Simulation summary

Q: What does HSE06 give for La2Cl5 (P21/m)?
A: The size of the largest magnetic moment inside any lanthanum atomic sphere is 0.17 μ_B.

Q: What does r²SCAN+rVV10 give for La4BiAsSe2 (P2/m)?
A: The barycentre of the filled part of the Se 4p band referenced to the Fermi energy is -4.26 eV.

Q: What does r2SCAN give for YPd2Ga3 (Cmcm)?
A: The absorption cross section per unit volume of a small sphere in water from 400 to 700 nm is 17 μm²/μm³ and the absorption cross section per unit volume of a small sphere in water from 700 to 1350 nm is 5.8 μm²/μm³.

Q: What does r2SCAN give for Ta4MoIr5 (P4/mmm)?
A: The mean imaginary dielectric constant ε₂ due to interband transitions at wavelengths of 800 to 2500 nm is 17.

Task: estimate the r2SCAN result for CrPd6Zn (P4/mmm).
Answer: bulk elastic modulus 169 GPa

Task: estimate the r2SCAN result for CmCuZnP2 (P3m1).
Answer: Fermi-level density of states projected onto Cm 6d orbitals (eV⁻¹ per Cm atom) 0.075, Fermi-level density of states projected onto Cm 5f orbitals (eV⁻¹ per Cm atom) 0.004, Cu 3d contribution to N(EF) in states per eV per Cu atom 0.022, Zn 3d contribution to N(EF) in states per eV per Zn atom 0.001 and P 3p contribution to N(EF) in states per eV per P atom 0.031

Q: What does r2SCAN give for CrGe (P213) (remark: metallic, and in good metals electrons carry most of the heat)?
A: The bulk-to-shear modulus ratio is 1.06, the longitudinal sound velocity is 4.89 km s⁻¹, the transverse sound velocity is 3.16 km s⁻¹, the mean sound velocity vm is 3.47 km s⁻¹, the ΘD is 422 K and the κL,min is 1.0 W m⁻¹ K⁻¹.
Experimentally, it has a Debye temperature of 480 K (single crystal, calorimetric, T^3 term of the specific heat below 10 K).

Q: What does r2SCAN give for CoRh2Ir (I-4m2)?
A: The ωp is 5.97 eV, the root mean square (RMS) electron velocity on the Fermi surface is 4.96 ×10⁵ m/s, the ρλ is 7.42 ×10⁻¹⁶ Ω m², the lowest plasma frequency ωp is 5.69 eV, the largest intraband plasma frequency is 6.11 eV and the ρλ product along the best axis is 7.41 ×10⁻¹⁶ Ω m².

Task: estimate the r²SCAN shifted to the HSE06 gap+SOC result for Tl6MgI2Br6 (Fm-3m).
Answer: zero-frequency electronic refractive index 2.17, electronic part of the relative permittivity (εel) 4.70, refractive index n (λ = 589 nm) 2.34, absorption threshold for vertical transitions at α = 1 μm⁻¹ 2.72 eV, computed energy difference ΔE (absorption onset minus band gap) 0.15 eV and absorption threshold for vertical transitions at α = 10 μm⁻¹ 3.21 eV

Q: What does r²SCAN+rVV10 shifted to the HSE06 gap give for BaAg2Se2 (I4/mmm)?
A: The computed energy difference ΔE (absorption onset minus band gap) is 0.10 eV, the absorption threshold for vertical transitions at α = 10 μm⁻¹ is 2.43 eV, the α_direct at λ = 589 nm is 6.6 per μm and the theoretical maximum power conversion efficiency of a 0.5 μm thick solar cell from direct absorption is 25.9 %.

Task: estimate the r2SCAN result for BaMg2Sn2 (P4/nmm).
Answer: 11 component of the elastic stiffness tensor in Voigt notation 75.7 GPa, 12 component of the elastic stiffness tensor in Voigt notation 19.8 GPa, 13 component of the elastic stiffness tensor in Voigt notation 25.3 GPa, 33 component of the elastic stiffness tensor in Voigt notation 75.7 GPa, 44 component of the elastic stiffness tensor in Voigt notation 31.2 GPa and 66 component of the elastic stiffness tensor in Voigt notation 21.9 GPa

Task: estimate the r2SCAN result for V2Ni3Ga (Cmmm).
Answer: V 3d contribution to N(EF) in states per eV per V atom 0.98, Ni 3d contribution to N(EF) in states per eV per Ni atom 0.41, Ga 4s contribution to N(EF) in states per eV per Ga atom 0.048 and Ga 4p contribution to N(EF) in states per eV per Ga atom 0.21

Q: What does r²SCAN+U give for BaMnO3 (P-6m2)?
A: The formation energy relative to the convex hull is 0.0 meV/atom and the mass density is 6.13 g cm⁻³.
Experiment gives BaMnO3 (β, hexagonal, P63/mmc) a density of 6.07 g/cm³ (pycnometry).

Task: estimate the r²SCAN+U shifted to the HSE06 gap result for CrVWO6 (P-31c).
Answer: zero-frequency electronic refractive index 2.40, electronic part of the relative permittivity (εel) 5.76, refractive index n (λ = 589 nm) 2.56, long-wavelength Δn 0.108, birefringence Δn at 589 nm 0.100 and absorption threshold for vertical transitions at α = 1 μm⁻¹ 2.29 eV

Q: What does r2SCAN give for RhPt3Sb8 (R-3)?
A: The ⟨q_Bader⟩(Rh) is -0.60 e, the ⟨q_Bader⟩(Pt) is -0.89 e and the ⟨q_Bader⟩(Sb) is 0.41 e.

Task: estimate the r2SCAN result for Y2PdAg (P4/mmm).
Answer: silver electric field gradient (Vzz) 0.71 ×10²¹ V/m² and η of the EFG at Ag 0.00

Q: What does r2SCAN give for Au12In5Ga2 (C2/m)?
A: The volume per atom is 19.6 A^3/atom.

Q: What does r2SCAN give for Ca5Mg2Zn (Pbam)?
A: The colour parameter L* is 87, the CIELAB a* (+ red, − green) is 1, the CIELAB yellow-blue coordinate b* is 7 and the CIELAB chroma C* is 7.

Task: estimate the r2SCAN result for Ir3Ga2Al (P4/mmm).
Answer: DOS at the Fermi level (SOC included) 0.23 per eV per atom

Task: estimate the r2SCAN result for CaPd2Pt (R-3m).
Answer: reflectance at 450 nm 54 %, reflectance at 550 nm 60 %, reflectance at 633 nm 63 % and reflectance at 650 nm 63 %

Q: What does r2SCAN give for Ca2La2RhPt2 (C2/m)?
A: The real part ε1 of the complex permittivity for 633 nm light is 2.4 and the imaginary permittivity ε″ at 633 nm is 14.

Q: What does r2SCAN give for MnPt2Sn4 (R-3m)?
A: The Mn 3d PDOS per atom integrated over occupied states is 5.5, the barycentre of the filled part of the Mn 3d band referenced to the Fermi energy is -3.38 eV, the Pt 5d PDOS per atom integrated over occupied states is 9.0, the barycentre of the filled part of the Pt 5d band referenced to the Fermi energy is -4.08 eV, the Sn 5s PDOS per atom integrated over occupied states is 1.5 and the barycentre of the filled part of the Sn 5s band referenced to the Fermi energy is -7.59 eV.

Q: What does r²SCAN+rVV10 give for ordered RuBr0.5Cl2.5 (Pmmn)?
A: The total magnetic moment per atom is 0.09 μB per atom.

Q: What does r²SCAN+rVV10 give for AuSn4Se2S (P2/m)?
A: The sulfur electric field gradient (Vzz) is 0.84 ×10²¹ V/m², the η of the EFG at S is 0.99, the magnitude of the S quadrupole coupling constant is 1.40 MHz and the highest nuclear quadrupole resonance frequency of sulfur is 0.809 MHz.